We ran PBEsol on MgCdZn4Se4STe [P1] and found that its average volume per atom is 24.2 Å^3/atom.
When Si<sub>3</sub>C [No. 160] is calculated with vdW-DF2, the average volume per atom is 15.9 Å^3/atom.
When Al<sub>3</sub>PdIr<sub>2</sub> [No. 123] is calculated with r²SCAN+SOC, the average volume per atom is 13.7 Å^3/atom.
When MgHg3Te4 [P-43m] is calculated with r²SCAN+rVV10, the average volume per atom is 34.5 Å^3/atom.
We ran LDA on TiS<sub>2</sub> [No. 14] and found that its average volume per atom is 16.7 Å^3/atom. Experiment gives TiS2 (C2/m) a volume of 39.12 Å³/atom (diffraction).
When YLaO<sub>4</sub> [No. 8] is calculated with r²SCAN+D3(BJ), the average volume per atom is 14.0 Å^3/atom.
When K4Na4SOSe2 [I4mm, tetragonal] is calculated with Hartree-Fock, the average volume per atom is 28.1 Å^3/atom.
When WVHf [No. 129] is calculated with vdW-DF2, the average volume per atom is 18.1 Å^3/atom.
When CaSrSb [No. 139] is calculated with HISS+SOC, the average volume per atom is 34.6 Å^3/atom.
When SnCaSr<sub>2</sub>Te<sub>2</sub>Se<sub>2</sub> [No. 10] is calculated with MACE-MPA-0 (machine-learned potential), the average volume per atom is 32.7 Å^3/atom.
When Ti6InGa [P-6m2] is calculated with HSE06, the average volume per atom is 17.0 Å^3/atom.
When orthorhombic BaSi2 [Pnma] (+0.8% biaxial strain in the (010) plane) is calculated with SG4, the average volume per atom is 27.7 Å^3/atom. As measured, unstrained BaSi2 (Pnma) has a volume of 29.03 Å³/atom (diffraction).
We ran r²SCAN on Ga<sub>5</sub>PAs<sub>3</sub>Sb [No. 160] and found that its average volume per atom is 23.4 Å^3/atom.
We ran PBEsol on RuCo<sub>2</sub>Ta [No. 123] and found that its average volume per atom is 12.5 Å^3/atom.
We ran r²SCAN+D3(BJ)-ATM on GaIn<sub>3</sub>Se<sub>4</sub> [No. 160] (uniaxially strained by +1.6% along [11-20]) and found that its average volume per atom is 28.6 Å^3/atom.
We ran r²SCAN+rVV10 on Sn3Te4 [R-3m] and found that its average volume per atom is 31.9 Å^3/atom.
When TaNbAsSb [Pc] is calculated with PBEsol, the average volume per atom is 18.9 Å^3/atom.
We ran r²SCAN on CrFe2Si [I4/mmm] (remark: doubtful) and found that its average volume per atom is 10.7 Å^3/atom.
When CoSi<sub>2</sub> [No. 140] (pressure: 1.5 GPa) is calculated with SCAN+rVV10, the average volume per atom is 11.6 Å^3/atom. In the lab, CoSi2 (Fm-3m) at ambient pressure shows a volume of 12.87 Å³/atom (diffraction).
We ran vdW-DF3-opt1 on Cd<sub>3</sub>MgS<sub>2</sub>Se<sub>2</sub> [No. 160] (pressure: 3 GPa) and found that its average volume per atom is 24.9 Å^3/atom.
When Ti<sub>4</sub>N [No. 221] is calculated with PET-OMat-S (machine-learned potential), the average volume per atom is 14.5 Å^3/atom.
When IrMo<sub>7</sub> [No. 139] is calculated with PET-OMat-S (machine-learned potential), the average volume per atom is 15.7 Å^3/atom.
We ran PBEsol on Zn<sub>4</sub>MgTe<sub>4</sub>S [No. 82] and found that its average volume per atom is 26.8 Å^3/atom.
We ran r²SCAN+D3(BJ)-ATM on Sc<sub>5</sub>Y<sub>3</sub>O<sub>4</sub> [No. 5] and found that its average volume per atom is 17.2 Å^3/atom.
We ran PBEsol on CoNb<sub>3</sub> [No. 223] and found that its average volume per atom is 15.8 Å^3/atom.
We ran SCAN+rVV10 on LuSb2O4Cl [P4/mmm] and found that its average volume per atom is 15.1 Å^3/atom.
When Zn<sub>3</sub>HgS<sub>2</sub>Se<sub>2</sub> [No. 6] is calculated with HSE06, the average volume per atom is 23.0 Å^3/atom.
When MgSbAs [No. 24] is calculated with SevenNet-0 (machine-learned potential), the average volume per atom is 27.8 Å^3/atom.
We ran r²SCAN+D3(BJ) on SiS [No. 36] and found that its average volume per atom is 22.0 Å^3/atom.
When Sn<sub>2</sub>GaAgBa [No. 119] is calculated with PBEsol, the average volume per atom is 26.3 Å^3/atom.
When SrN<sub>6</sub> [No. 70] is calculated with HSE06, the average volume per atom is 15.2 Å^3/atom.
When Ti<sub>2</sub>HfSiC<sub>4</sub> [No. 156] is calculated with PBEsol, the average volume per atom is 12.8 Å^3/atom.